formula	space group	case	functional	remark	result	lab value
lead selenide PbSe	-	2D sheet	PET-OMat-S (machine-learned potential)	-	lowest optical-branch frequency at the BZ center (negative for an imaginary mode) 30.06 cm-1	-
tantalum vanadium sulfide Ta₃VS₁₀	Pm	external pressure of 5 GPa	DFT-PBE	-	density of states N(E) averaged over approximately E_F ± 0.4 eV 0.327 states/eV per atom	-
In	I4₁/amd	-	rev-vdW-DF2	-	lowest optical-branch frequency at the BZ center (negative for an imaginary mode) -25.73 cm-1	-
niobium vanadium selenide NbVSe₄	P6̄m2	in the NbVS₄ lattice	PBE+D3(BJ)	-	density of states N(E) averaged over approximately E_F ± 0.2 eV 0.657 states/eV per atom; spin polarisation of the electronic states near the Fermi level -18.63 %; maximum local spin moment 0.718 μ_B	-
yttrium niobium oxide YNbO₄	P4̄m2	external pressure of 12 GPa	DFT-HSE06	-	computed minimum vertical band gap 3.575 eV	YNbO4 (C2/c) at ambient pressure: band gap 4.4 eV (transmittance)
CsTe₂O₆	Fd3̄m	-	MACE-MPA-0 (machine-learned potential)	-	lowest optical-branch frequency at the BZ center (negative for an imaginary mode) 59.00 cm-1	-
lanthanum cobalt copper silicide LaCoCuSi₂	I4̄m2	-	DFT-PBEsol	-	unit cell dimension a 4.076 angstrom; lattice parameter c 9.710 angstrom; D_calc 6.537 g/cm³; average nearest-neighbor distance 2.507 angstrom	-
NiSe	Fm-3m	+1.5% biaxial strain in the (001) plane, other dimensions held	DFT-PBE	-	density of states N(E) averaged over approximately E_F ± 0.2 eV 0.813 states/eV per atom; ⟨v_F⟩ 6.495 10⁵ m/s; strain energy per atom 6.018 meV atom⁻¹; ⟨σ_∥⟩ (tension positive) 3.676 GPa	-
GaNbO4	P-4m2	-	DFT-PBEsol	-	D_calc 6.181 g/cm³; average nearest-neighbor distance 1.925 angstrom; unit cell dimension a 3.407 angstrom; lattice parameter c 5.246 angstrom; ⟨d_NN⟩ (Ga site, 4-fold coordination) 1.944 angstrom	-
Ru3Sb	Pm-3m	-	DFT-PBEsol	-	K_0 258 GPa	-
cadmium gallium arsenide CdGa₂As₂	Cmmm	-	r2SCAN+D3(BJ)	-	longest Ga–X distance (X = first-shell neighbor) 2.840 angstrom	-
wurtzite AlN	P63mc	+1.5% biaxial strain in the (0001) plane	GW (G0W0@PBE)	-	computed bandgap 5.7 eV	unstrained AlN (2H, P63mc): band gap 6.2 eV (300 K)
cadmium tin oxide CdSnO₂	P2₁/m	-	r2SCAN+D3(BJ)	-	D_calc 6.485 g/cm³; average nearest-neighbor distance 2.114 angstrom; unit cell dimension a 5.077 angstrom; unit-cell edge length b 3.485 angstrom; lattice parameter c 7.750 angstrom; conventional-cell β 100.7 °	-
indium nitride InN	-	-	B3PW91	-	computed bandgap 1.0 eV	band gap 0.7 eV (wurtzite, 298 K, approximate)
ordered ZnS₀.₂Te₀.₈	R3m	-	DFT-PBE	-	enthalpy of formation -0.5 eV/atom	-
Cu₂Ti₃TeP₆O₂₄	R3	-	PBE0+D3(BJ)	-	computed bandgap 2.9 eV	-
lithium tantalum oxide LiTaO₃	R3̄c	(0001) plane strained biaxially by +1.5%	DFT-r2SCAN	-	strain component in the direction normal to (0001) -1.062 %	-
Li4AsH	I41/a	-	PET-MAD-S 1.6 (machine-learned potential)	without LO-TO splitting	top zone-centre optical mode 940 cm-1	-
ordered Sn₀.₅Si₀.₅SSe	C2	+4.5% equibiaxial strain in (001), other strain components zero	HSE06@PBE	-	computed minimum vertical band gap 2.732 eV	-
intermetallic Nb₂VCo₆Ni₃	P6₃mc	-	DFT-PBE	-	magnetic moment 0.6 μ_B/atom	-
EuAl4	I4/mmm	-	DFT-PBE	-	unit cell dimension a 4.334 angstrom; lattice parameter c 11.22 angstrom; D_calc 4.097 g/cm³; average nearest-neighbor distance 2.743 angstrom	a = 4.399, c = 11.174 Å (tetragonal BaAl4/ThCr2Si2 type, 300 K, powder X-ray diffraction), density 3.997 g/cm³ (X-ray density)
Mg₂Zn₄SSe₅	P3m1	-	HSE06@PBE	-	computed minimum vertical band gap 2.453 eV	-
InGa₂PAs₂	P3m1	-	PET-OMat-S (machine-learned potential)	-	atomic volume 25 A^3/atom	-
ordered Si₀.₅Ge₀.₅	Pmma	under uniaxial strain of -2.4% in the [001] direction	PET-MAD-S 1.6 (machine-learned potential)	without LO-TO splitting	top zone-centre optical mode 488 cm-1	Si0.5Ge0.5 (diamond-type random alloy, Fd-3m): highest zone-centre phonon 490 cm⁻¹ (film, 300 K, Raman scattering)